Simulation summary

| Formula | Symmetry | Functional | Remark | Highest Γ-point phonon frequency [cm^-1] | measured |
|---|---|---|---|---|---|
| InP (indium(III) phosphide) | No. 129 | HSE06+D3(BJ) | without LO-TO splitting | 274 | InP (F-43m): highest zone-centre phonon 304 cm⁻¹ (at room temperature, by Raman scattering, on a single crystal) |
| MgTa3B8 | No. 191 | SevenNet-0 (machine-learned potential) | without LO-TO splitting | 720 | - |